Computed values

| Crystal | Symmetry | Functional | Theoretical direct band gap [eV] | Theoretical Eg^SOC [eV] | Theoretical SOC-corrected minimum direct gap [eV] | experiment |
|---|---|---|---|---|---|---|
| Cl6 Fr1 Nb1 | C2/c, No. 15 | DFT-HSE06 | 3.43 | 3.38 | 3.41 | - |
| BiSnSbO6 | P312 | DFT-HSE06 | 3.88 | 3.02 | 3.22 | BiSnSbO6 (cubic pyrochlore, Fd-3m): band gap 2.83 eV (powder, UV-vis diffuse reflectance) |